rhombohedral Co2B6O12F3N (space group R3) by r2SCAN+U+rVV10 → mean atomic volume 10.0 A^3/atom
rhombohedral intermetallic Fe4Ru3Ga (space group R-3m) by r2SCAN → mean atomic volume 12.9 A^3/atom
orthorhombic LiB2C5N (space group Amm2) by r2SCAN → mean atomic volume 8.8 A^3/atom
orthorhombic hafnium zirconium nitride (HfZr2N4) (space group Pnma) by r2SCAN → mean atomic volume 12.3 A^3/atom
monoclinic Li2Mg6FeGaO14C2 (space group Pc) by r2SCAN+U → mean atomic volume 11.0 A^3/atom
cubic titanium iron cobalt antimonide (Ti4Fe3CoSb4) (space group P-43m) by r2SCAN → mean atomic volume 17.6 A^3/atom
Cu3InO6 (space group C2/m) by r2SCAN → mean atomic volume 12.2 A^3/atom
PmScSiO5 (space group P-1) by r2SCAN+rVV10 → mean atomic volume 12.2 A^3/atom
triclinic scandium titanium nitride (ScTi3N5) (space group P-1) by r2SCAN → mean atomic volume 11.0 A^3/atom
rhombohedral NaTiC2N4 (space group R-3m) by r2SCAN → mean atomic volume 11.6 A^3/atom
monoclinic WNF (space group P21/c) by r2SCAN → mean atomic volume 12.6 A^3/atom
trigonal zinc scandium oxide (ZnScO) (space group P-3) by r2SCAN → mean atomic volume 13.9 A^3/atom
triclinic GaCoGeO5 (space group P-1) by r2SCAN+U → mean atomic volume 10.1 A^3/atom
rhombohedral RuNiLaBaO6 (space group R3) by r2SCAN → mean atomic volume 12.5 A^3/atom
rock-salt zinc(II) oxide by r2SCAN → mean atomic volume 9.7 A^3/atom; vs expt.: ZnO (P63mc): volume = 11.90 Å³/atom (298 K, diffraction)
cubic ordered Ge0.5Si0.5H (space group P213) by r2SCAN → mean atomic volume 15.8 A^3/atom
orthorhombic cesium nickel oxide (Cs2NiO3) (space group Cmcm) by HSE06 → mean atomic volume 22.7 A^3/atom
Sn3SbAs (space group C2/m) by r2SCAN+rVV10 → mean atomic volume 26.5 A^3/atom
orthorhombic barium indium niobium nitride (BaInNb2N5) (space group Pna21) by r2SCAN → mean atomic volume 18.5 A^3/atom
tetragonal intermetallic LaAg5In2 (space group P4/mmm) by r2SCAN → mean atomic volume 21.5 A^3/atom
cubic intermetallic ScFeRu2 (space group Fm-3m) by r2SCAN → mean atomic volume 14.6 A^3/atom
monoclinic yttrium platinum telluride (Y2Pt2Te5) (space group C2/m) by r2SCAN+rVV10 → mean atomic volume 28.6 A^3/atom
trigonal lanthanum hafnium oxide (La2HfO4) (space group P3m1) by r2SCAN+rVV10 → mean atomic volume 17.2 A^3/atom
monoclinic GaP3N6 (space group C2/c) by r2SCAN+rVV10 → mean atomic volume 10.6 A^3/atom